{"compound": "LaRuCo2", "space_group": "C2/m", "method": "r2SCAN", "volume [Å³ per atom]": 19.0}
{"compound": "Mg5ZnS2Te4", "space_group": "P3m1", "method": "PET-MAD-S 1.6 (machine-learned potential)", "remark": "without LO-TO splitting", "highest zone-center phonon [cm⁻¹]": 371}
{"compound": "Zn8S3Se5", "space_group": "R3m", "method": "HSE06", "volume [Å³ per atom]": 21.9}
{"compound": "PdCo8", "space_group": "I4/mmm", "system": "+1% biaxial strain in the (001) plane", "method": "PBEsol+SOC", "density of states within about 0.2 eV of the Fermi level [states/eV per atom]": 1.145, "largest spin moment on one atom [μB]": 1.703, "largest orbital moment on one atom, in size [μB]": 0.080}
{"compound": "InAlCl6", "space_group": "C2", "system": "under biaxial strain of +1% in the (001) plane", "method": "HSE06+D3", "remark": "without LO-TO splitting", "highest zone-center phonon [cm⁻¹]": 374}
{"compound": "Rb6Au4BrCl", "space_group": "I4/mmm", "method": "r²SCAN+D4", "calculated band gap [eV]": 1.25}
{"compound": "LiSrSb", "space_group": "P4/nmm", "method": "LMBJ", "remark": "doubtful", "hole mass (harmonic mean over directions) [m_e]": 0.348}
{"compound": "Mn2FeAl3", "space_group": "P4/mmm", "system": "+2.25% shear strain between [001] and [110]", "method": "r2SCAN", "density of states within about 0.2 eV of the Fermi level [states/eV per atom]": 0.489, "spin polarisation near the Fermi level [%]": -34.82, "largest spin moment on one atom [μB]": 2.768, "energy relative to the unstrained cell [meV/atom]": 29.00, "shear stress [GPa]": 2.768}
{"compound": "TiRhAs", "space_group": "F-43m", "system": "-1% uniaxial deformation along [111]", "method": "SCAN+rVV10", "volume [Å³ per atom]": 16.4, "experiment": "unstrained TiRhAs (Pnma): volume = 14.88 Å³/atom (diffraction)"}
{"compound": "CaGa2Se2Te2", "space_group": "Cccm", "method": "r2SCAN", "remark": "without LO-TO splitting", "highest zone-center phonon [cm⁻¹]": 268}
{"compound": "RbScHgBr6", "space_group": "P312", "method": "N12-SX", "calculated band gap [eV]": 3.07}
{"compound": "Sc2TiRh3", "space_group": "Cmmm", "method": "PBEsol", "formation energy [eV per atom]": -0.90}
{"compound": "bixbyite Al2O3", "method": "DD-RSH-CAM", "calculated smallest direct gap [eV]": 9.530, "experiment": "Al2O3 (α, R-3c): band gap = 8.7 eV (single crystal)"}
{"compound": "Al3PAs2", "space_group": "P3m1", "system": "under biaxial strain of +1.6% in the (0001) plane", "method": "r2SCAN", "energy relative to the unstrained cell [meV/atom]": 6.255, "mean in-plane stress, positive in tension [GPa]": 2.783}
{"compound": "Ge9C", "space_group": "R3m", "system": "on the lattice of Si9C", "method": "r2SCAN", "density of states within about 0.2 eV of the Fermi level [states/eV per atom]": 0.052}
{"compound": "antiperovskite Ba3SnO", "space_group": "Pm-3m", "method": "r2SCAN", "lattice constant a [Å]": 5.465, "density [g/cm³]": 5.563, "mean distance to the nearest neighbour [Å]": 2.959, "mean distance from Ba to its 2 nearest neighbours [Å]": 2.732, "experiment": "a = 5.444 Å (single crystal, 295 K, single-crystal XRD)"}